Simulation summary

ZrV2 [I4/mmm] was studied in hybrid DFT (HSE06), where its atomic volume equals 16.5 Å³ per atom. Experimentally, ZrV2 (Fd-3m) has a volume of 17.23 Å³/atom (diffraction). Ta2PtTi3 [R-3m] was studied in PET-OMat-S (machine-learned potential), where its atomic volume equals 17.0 Å³ per atom. GaZn2Hf3 [No. 123] was studied in hybrid DFT (HSE06), where its atomic volume equals 18.1 Å³ per atom. Within hybrid DFT (HSE06), tetragonal PdO [No. 131] is found to have an atomic volume of 12.4 Å³ per atom. Experiment gives it a volume of 12.23 Å³/atom (diffraction). InAu2Pd [No. 123] was studied in DFT (PBEsol), where its atomic volume equals 17.0 Å³ per atom. Within DFT (PBEsol), AgCuZnTiSe4 [I-4] is found to have an atomic volume of 22.7 Å³ per atom. Cd2Pb2SeTe3 [No. 6] was studied in SevenNet-0 (machine-learned potential), where its atomic volume equals 35.5 Å³ per atom. Within HSEsol, W2InScN6 [No. 6] ((100) plane strained biaxially by -2%) is found to have an atomic volume of 13.6 Å³ per atom. Within MACE-MPA-0 (machine-learned potential), Rh6AlHf2Sc3 [No. 71] ((010) plane strained biaxially by -2.4%) is found to have an atomic volume of 16.2 Å³ per atom. H3SBr [R3m] (+1.5% uniaxial strain along [1-100]) was studied in r²SCAN+D3(BJ) (remark: doubtful: it relaxed to a cell whose proportions differ from the given one's by over 8%), where its atomic volume equals 15.0 Å³ per atom. A15 W3Si was studied in hybrid DFT (HSE06), where its atomic volume equals 14.7 Å³ per atom. ordered AlSb0.75As0.25 [No. 166] (under 1.5 GPa pressure) was studied in AM05, where its atomic volume equals 21.3 Å³ per atom. Within r²SCAN+D3(BJ), AlBAs2 [R3m] (at 10 GPa) is found to have an atomic volume of 16.4 Å³ per atom. Cs2SiP2 [Ibam] was studied in DFT (PBEsol), where its atomic volume equals 32.0 Å³ per atom. As measured, it has a volume of 32.66 Å³/atom (diffraction). SrCuGe [P63/mmc] was studied in optB88-vdW, where its atomic volume equals 24.2 Å³ per atom. Within DFT (PBEsol), ZnPb4SSe4 [No. 160] is found to have an atomic volume of 32.6 Å³ per atom.